Simulation summary

DFT-PBE run on VTaC2 [P-6], -2.4% biaxial strain in the (11-20) plane finished: lattice constant c = 5.742 Å, density = 9.742 g/cm³, mean distance to the nearest neighbour = 2.051 Å, shortest distance from Ta to its first shell of neighbours = 2.108 Å, longest distance from Ta to its first shell of neighbours = 2.224 Å, strain normal to the (11-20) plane = 4.027 %
DFT-PBEsol run on tetragonal TiZrHf2O8 [#82], (100) plane strained biaxially by -1.2% finished: lattice constant c = 10.23 Å, density = 8.110 g/cm³, mean distance to the nearest neighbour = 1.964 Å, shortest distance from Ti to its first shell of neighbours = 1.834 Å, longest distance from Ti to its first shell of neighbours = 1.871 Å, strain normal to the (100) plane = 0.834 %
DFT-PBE run on rhombohedral Ca2SeTe [#166], (10-10) plane strained biaxially by -2% finished: lattice constant c = 21.05 Å, density = 4.139 g/cm³, mean distance to the nearest neighbour = 3.019 Å, shortest distance from Ca to its first shell of neighbours = 2.983 Å, longest distance from Ca to its first shell of neighbours = 3.148 Å, strain normal to the (10-10) plane = 1.404 %
DFT-PBEsol run on tetragonal TiZrSr2O6 [#87], (110) plane strained biaxially by +3% finished: lattice constant c = 8.327 Å, density = 5.115 g/cm³, mean distance to the nearest neighbour = 2.123 Å, shortest distance from O to its first shell of neighbours = 1.924 Å, longest distance from O to its first shell of neighbours = 2.131 Å, strain normal to the (110) plane = -1.593 %
DFT-PBEsol run on tetragonal AlInSb2 [#115], ε_[100] = +1%, uniaxial finished: lattice constant c = 6.300 Å, density = 5.003 g/cm³, mean distance to the nearest neighbour = 2.719 Å, shortest distance from Al to its first shell of neighbours = 2.687 Å, longest distance from Al to its first shell of neighbours = 2.696 Å, mean transverse strain = -0.278 %
DFT-r2SCAN run on rhombohedral RbAsF6 [#148] finished: lattice constant c = 7.483 Å, density = 3.788 g/cm³, mean distance to the nearest neighbour = 1.893 Å; vs experimental value: c = 7.589 Å (single crystal, single-crystal X-ray diffraction)
DFT-PBE run on tetragonal ZrHfGe2O8 [#82], (100) plane strained biaxially by +3% finished: lattice constant c = 10.96 Å, density = 6.800 g/cm³, mean distance to the nearest neighbour = 1.861 Å, shortest distance from O to its first shell of neighbours = 1.803 Å, longest distance from O to its first shell of neighbours = 1.811 Å, strain normal to the (100) plane = -2.207 %
DFT-PBEsol run on kesterite-type SnZnCu2Se4, ε_[110] = +1%, uniaxial finished: lattice constant c = 11.26 Å, density = 5.710 g/cm³, mean distance to the nearest neighbour = 2.423 Å, shortest distance from Sn to its first shell of neighbours = 2.591 Å, longest distance from Sn to its first shell of neighbours = 2.596 Å, mean transverse strain = -0.320 %; vs experimental value: unstrained SnZnCu2Se4 (I-4): a = 5.68, c = 11.36 Å; unstrained SnZnCu2Se4 (tetragonal, I-4): density = 5.62 g/cm³ (experimental)
DFT-PBEsol run on tetragonal Bi6SrBa [#123], ε_[100] = -2%, uniaxial finished: lattice constant c = 10.27 Å, density = 9.654 g/cm³, mean distance to the nearest neighbour = 3.515 Å, shortest distance from Sr to its first shell of neighbours = 3.507 Å, longest distance from Sr to its first shell of neighbours = 3.569 Å, mean transverse strain = 0.864 %
DFT-PBE run on NaCa2LaTi4O12 [P-42m], +0.8% biaxial strain in the (100) plane finished: lattice constant c = 7.912 Å, density = 4.424 g/cm³, mean distance to the nearest neighbour = 2.073 Å, shortest distance from La to its first shell of neighbours = 2.488 Å, longest distance from La to its first shell of neighbours = 2.743 Å, strain normal to the (100) plane = -0.586 %
rVV10 run on hexagonal Mo3WTe8 [#187], ε_[11-20] = -1%, uniaxial finished: lattice constant c = 28.53 Å, density = 7.809 g/cm³, mean distance to the nearest neighbour = 2.761 Å, shortest distance from Te to its first shell of neighbours = 2.760 Å, longest distance from Te to its first shell of neighbours = 2.771 Å, mean transverse strain = 0.216 %
DFT-r2SCAN run on ThGeSe [I4/mmm], +2.4% uniaxial strain along [100] finished: lattice constant c = 17.51 Å, density = 8.657 g/cm³, mean distance to the nearest neighbour = 3.004 Å, shortest distance from Th to its first shell of neighbours = 3.056 Å, longest distance from Th to its first shell of neighbours = 3.137 Å, mean transverse strain = -0.606 %; vs experimental value: unstrained ThGeSe (phase not stated): density = 8.75 g/cm³ (tetragonal, experimental density)
DFT-PBE run on tetragonal Al11Ni2TaTi2 [#99], (100) plane strained biaxially by +3% finished: lattice constant c = 16.34 Å, density = 4.580 g/cm³, mean distance to the nearest neighbour = 2.714 Å, shortest distance from Ni to its first shell of neighbours = 2.543 Å, longest distance from Ni to its first shell of neighbours = 3.002 Å, strain normal to the (100) plane = -2.164 %
DFT-PBEsol run on Co2NCl [P3m1] (remark: doubtful) finished: lattice constant c = 5.853 Å
DFT-r2SCAN run on HfZr5N6 [P-6m2], +2.4% biaxial strain in the (10-10) plane finished: lattice constant c = 16.83 Å, density = 8.017 g/cm³, mean distance to the nearest neighbour = 2.279 Å, shortest distance from Hf to its first shell of neighbours = 2.256 Å, longest distance from Hf to its first shell of neighbours = 2.311 Å, strain normal to the (10-10) plane = -1.227 %
DFT-PBEsol run on tetragonal Ru2CeSi2 [#139], (100) plane strained biaxially by -3% finished: lattice constant c = 9.314 Å, density = 8.255 g/cm³, mean distance to the nearest neighbour = 2.476 Å, shortest distance from Ru to its first shell of neighbours = 2.337 Å, longest distance from Ru to its first shell of neighbours = 2.382 Å, strain normal to the (100) plane = 2.809 %; vs experimental value: unstrained Ru2CeSi2 (ThCr2Si2 type, I4/mmm): a = 4.192, c = 9.78 Å
DFT-PBEsol run on trigonal ZnCdS2 [#156], (10-10) plane strained biaxially by +1% finished: lattice constant c = 19.79 Å, density = 4.536 g/cm³, mean distance to the nearest neighbour = 2.391 Å, shortest distance from Cd to its first shell of neighbours = 2.492 Å, longest distance from Cd to its first shell of neighbours = 2.526 Å, strain normal to the (10-10) plane = -0.994 %
r2SCAN+D3(BJ) run on tetragonal HgBr [#139], ε_[100] = +0.8%, uniaxial finished: lattice constant c = 11.29 Å, density = 7.650 g/cm³, mean distance to the nearest neighbour = 2.588 Å, shortest distance from Hg to its first shell of neighbours = 2.588 Å, longest distance from Hg to its first shell of neighbours = 2.592 Å, mean transverse strain = -0.383 %; vs experimental value: unstrained HgBr (I4/mmm): density = 7.51 g/cm³; unstrained HgBr (tetragonal, I4/mmm): a = 4.659, c = 11.132 Å
DFT-PBEsol run on hexagonal antiperovskite Ba3NaN, (10-10) plane strained biaxially by -3% finished: lattice constant c = 6.652 Å, density = 3.724 g/cm³, mean distance to the nearest neighbour = 2.957 Å, shortest distance from Ba to its first shell of neighbours = 2.672 Å, longest distance from Ba to its first shell of neighbours = 2.691 Å, strain normal to the (10-10) plane = 2.607 %; vs experimental value: unstrained Ba3NaN (P63/mmc): c = 6.982 Å
DFT-PBEsol run on tetragonal Cu2Au [#139], ε_[110] = +1%, uniaxial (remark: doubtful) finished: lattice constant c = 8.492 Å, longest distance from Cu to its first shell of neighbours = 3.067 Å
DFT-PBEsol run on tetragonal BaTe3 [#113], ε_[100] = +2.4%, uniaxial finished: lattice constant c = 4.237 Å, density = 6.425 g/cm³, mean distance to the nearest neighbour = 3.143 Å, mean transverse strain = -0.789 %; vs experimental value: unstrained BaTe3 (P-421m): a = 7.915, c = 4.43 Å
DFT-PBE run on tetragonal SnTi2Ba3O9 [#123], (100) plane strained biaxially by +0.8% finished: lattice constant c = 12.29 Å, density = 6.234 g/cm³, mean distance to the nearest neighbour = 2.185 Å, shortest distance from Ba to its first shell of neighbours = 2.848 Å, longest distance from Ba to its first shell of neighbours = 2.970 Å, strain normal to the (100) plane = -0.541 %
DFT-r2SCAN run on tetragonal Cu3AsSe4 [#121], ε_[100] = +1.5%, uniaxial finished: lattice constant c = 10.99 Å, density = 5.617 g/cm³, mean distance to the nearest neighbour = 2.396 Å, shortest distance from As to its first shell of neighbours = 2.457 Å, longest distance from As to its first shell of neighbours = 2.457 Å, mean transverse strain = -0.576 %; vs experimental value: unstrained Cu3AsSe4 (I-42m): a = 5.57, c = 10.957 Å (298 K), density = 5.61 g/cm³
PBE+D3(BJ) run on hexagonal WNbS2Se2 [#187], ε_[11-20] = +1.5%, uniaxial finished: lattice constant c = 12.37 Å, density = 7.145 g/cm³, mean distance to the nearest neighbour = 2.495 Å, shortest distance from Nb to its first shell of neighbours = 2.562 Å, longest distance from Nb to its first shell of neighbours = 2.572 Å, mean transverse strain = -0.316 %
DFT-PBEsol run on trigonal GaAgCaSb2 [#156], (10-10) plane strained biaxially by -0.5% finished: lattice constant c = 7.324 Å, density = 5.886 g/cm³, mean distance to the nearest neighbour = 2.796 Å, shortest distance from Ga to its first shell of neighbours = 2.679 Å, longest distance from Ga to its first shell of neighbours = 2.812 Å, strain normal to the (10-10) plane = 0.603 %
DFT-PBEsol run on Sn2Si3C5 [R3m], +1% biaxial strain in the (10-10) plane finished: lattice constant c = 40.79 Å, density = 4.994 g/cm³, mean distance to the nearest neighbour = 1.937 Å, shortest distance from Si to its first shell of neighbours = 1.859 Å, longest distance from Si to its first shell of neighbours = 1.997 Å, strain normal to the (10-10) plane = -0.451 %
PBE+D3(BJ) run on trigonal MoSnSSe3 [#156] (remark: doubtful) finished: lattice constant c = 12.49 Å
DFT-PBE run on tetragonal VScBa2N4 [#99], (100) plane strained biaxially by -1.2% finished: lattice constant c = 8.209 Å, density = 5.386 g/cm³, mean distance to the nearest neighbour = 2.161 Å, shortest distance from Ba to its first shell of neighbours = 2.834 Å, longest distance from Ba to its first shell of neighbours = 3.413 Å, strain normal to the (100) plane = 1.293 %
DFT-PBE run on tetragonal TaTiBa2O6 [#123], (100) plane strained biaxially by +2% finished: lattice constant c = 8.322 Å, density = 7.167 g/cm³, mean distance to the nearest neighbour = 2.187 Å, shortest distance from Ba to its first shell of neighbours = 2.809 Å, longest distance from Ba to its first shell of neighbours = 3.024 Å, strain normal to the (100) plane = -1.132 %
PBE+D3(BJ) run on trigonal GaIn3Se4 [#156], (10-10) plane strained biaxially by -1% finished: lattice constant c = 16.31 Å, density = 5.484 g/cm³, mean distance to the nearest neighbour = 2.609 Å, shortest distance from Ga to its first shell of neighbours = 2.529 Å, longest distance from Ga to its first shell of neighbours = 2.619 Å, strain normal to the (10-10) plane = 0.519 %
DFT-PBEsol run on MnFeGe4 [I422], +1% biaxial strain in the (100) plane finished: lattice constant c = 4.952 Å, density = 7.832 g/cm³, mean distance to the nearest neighbour = 2.511 Å, shortest distance from Ge to its first shell of neighbours = 2.529 Å, longest distance from Ge to its first shell of neighbours = 3.149 Å, strain normal to the (100) plane = -0.433 %
DFT-PBE run on Ruddlesden-Popper HfSr2O4, (100) plane strained biaxially by +0.8% finished: lattice constant c = 12.93 Å, density = 6.309 g/cm³, mean distance to the nearest neighbour = 2.183 Å, shortest distance from Sr to its first shell of neighbours = 2.441 Å, longest distance from Sr to its first shell of neighbours = 2.441 Å, strain normal to the (100) plane = -0.347 %